Simulation summary

At the Stillinger-Weber (force field) level, Cd3 S4 Zn1 [Cm, #8] (+1.2% [100] uniaxial strain) shows a volume of 23.7 Å³ per atom.
At the DFT (PBEsol) level, Pb1 Se1 Te4 Zn4 [R3m, #160] shows a volume of 29.5 Å³ per atom.
At the SevenNet-l3i5 (machine-learned potential) level, Ru2NiSi6 [Immm] shows a volume of 14.3 Å³ per atom.
At the r2SCAN+rVV10 level, Ge1 O2 Sn1 [Imma, #74] shows a volume of 15.5 Å³ per atom.
According to DFT-LDA, titanium(IV) chloride (TiCl₄) [P2/c, #13] has a volume of 22.1 Å³ per atom. Experimentally, TiCl4 (P21/c) has a volume of 29.62 Å³/atom (150 K, diffraction).
According to PET-MAD-S 1.6 (machine-learned potential), Ge1 Hf1 O7 Sc2 [Cm, #8] (+1% isotropic strain within the (001) plane) has a volume of 13.6 Å³ per atom.
At the Stillinger-Weber (force field) level, Zn2SSe [R3m] shows a volume of 21.4 Å³ per atom.
At the SevenNet-0 (machine-learned potential) level, ZrSi3C2Ge2 [P3m1] (at 10 GPa) shows a volume of 14.1 Å³ per atom.